Simulation summary

Within PET-MAD-S 1.6 (machine-learned potential), triclinic RbScGeBr3Cl3 (No. 1) is found to have a volume per atom of 34.0 Å3/atom.
orthorhombic W2NbVTe8 (No. 44) was studied in DFT (LDA), where its near-Fermi-level density of states (DOS, window half-width ≈ 0.4 eV) equals 0.447 states/eV per atom, its spin polarisation in the vicinity of the Fermi level equals -3.01 % and its largest atomic spin magnetic moment equals 1.061 μB.
When unstrained B (R-3m) is measured, the volume is 7.32 Å³/atom (diffraction). alpha-B (R-3m) (-0.75% uniaxial strain along [11-20]) was studied in DFT-r2SCAN, where its volume per atom equals 7.2 Å3/atom.
In experiments on unstrained BeSe (zincblende, F-43m), the smallest direct gap is 5.5 eV (direct gap at zone centre). zinc-blende BeSe (F-43m) (+3.38% shear strain between [001] and [110]) was studied in DFT-HSE06, where its theoretical smallest direct gap equals 5.131 eV.
Within DFT (LDA), tetragonal Sr2Mg2SiGe (No. 99) is found to have a theoretical bandgap energy of 0.00 eV.
InAl3P3As (P3m1) was studied in DFT-r2SCAN, where its E_form equals -0.60 eV atom⁻¹.
Within HSE12s, tetragonal LaY2In (No. 123) is found to have an elastic stiffness constant C13 of 31.11 GPa, an elastic stiffness constant C33 of 48.01 GPa, an elastic stiffness constant C44 of 41.39 GPa, a polycrystalline Poisson's ratio ν (Hill average) of 0.242, a polycrystalline longitudinal sound velocity of 3.537 km s⁻¹ and a transverse wave speed cT in a polycrystalline solid of 2.063 km s⁻¹.
Within DFT-r2SCAN, rhombohedral Al2Cu3Ge (No. 166) is found to have a near-Fermi-level density of states (DOS, window half-width ≈ 0.2 eV) of 0.349 states/eV per atom, a direction-averaged ωp of 6.949 eV, a basal-plane Drude plasma energy ħω_p of 7.218 eV, a c-axis Drude plasma frequency of 6.376 eV, a direction-averaged resistivity scaling figure of merit (ρ0λ) of 9.005 10⁻¹⁶ Ω m² and a ρ0λ within the basal plane of 8.607 10⁻¹⁶ Ω m².
When Nb3Rh (Pm-3n) is measured, the volume is 16.73 Å³/atom (diffraction). Within DFT-r2SCAN, cubic Nb3Rh (No. 225) is found to have a volume per atom of 16.7 Å3/atom.
Within DD-PBE0, tetragonal BeSeO4 (No. 82) is found to have a theoretical smallest direct gap of 9.065 eV.
tetragonal CaAl2S4 (No. 97) was studied in DFT-r2SCAN (remark: doubtful), where its effective mass of electrons equals 0.55 m_e.
Within WC, tetragonal ordered IrGa0.5Al0.5 (No. 123) is found to have a near-Fermi-level density of states (DOS, window half-width ≈ 0.2 eV) of 0.419 states/eV per atom and an average Fermi velocity of 3.275 10⁵ m/s.
monoclinic Na2YSbO4 (No. 10) was studied in DFT-PBEsol, where its theoretical bandgap energy equals 1.32 eV.
CaRuO4 (I41/a) (-1% biaxial strain in the (001) plane) was studied in PBEsol+SOC, where its largest atomic spin magnetic moment equals 0.974 μB and its maximum absolute local orbital moment equals 0.052 μB.
orthorhombic FrK3Cl4 (No. 65) was studied in DFT-HSE06, where its E_form equals -2.04 eV atom⁻¹.
Within rVV10, monoclinic OsTlOCl4 (No. 12) ((100) biaxial strain, ε = +3%) is found to have a near-Fermi-level density of states (DOS, window half-width ≈ 0.2 eV) of 0.648 states/eV per atom, an E_strained − E_unstrained of 18.02 meV atom⁻¹ and an average in-plane stress (tensile positive) of 4.014 GPa.
Within r²SCAN+D3(BJ), Sr2SCl2 (P-3m1) (on the lattice of Ca2SCl2) (remark: without LO-TO splitting) is found to have a top zone-centre optical mode of 282 cm⁻¹.
Within LDA (VWN), tetragonal Ta2W2Cu (No. 139) is found to have a theoretical bandgap energy of 0.00 eV.
tetragonal CsK2AsO4 (No. 121) was studied in MACE-MPA-0 (machine-learned potential), where its min. optical phonon freq. at Γ (imag. as negative) equals 41.22 cm⁻¹.
tetragonal BaSnN2 (No. 122) was studied in DFT (LDA), where its theoretical bandgap energy equals 1.58 eV.
monoclinic RbNaZnS2 (No. 15) (shear strain of +5.4% between the [010] and [100] directions) was studied in r²SCAN+D3(BJ), where its theoretical smallest direct gap equals 2.947 eV.
MgCdPbZnSe4 (I-4) (-1% uniaxial strain along [110]) was studied in DFT-HSE06, where its theoretical smallest direct gap equals 2.830 eV.
Within DFT-r2SCAN, orthorhombic BeCd2Zn2S5 (No. 44) (remark: without LO-TO splitting) is found to have a top zone-centre optical mode of 537 cm⁻¹.
orthorhombic ordered MgGe0.5Si0.5 (No. 38) was studied in HISS, where its near-Fermi-level density of states (DOS, window half-width ≈ 0.2 eV) equals 0.280 states/eV per atom.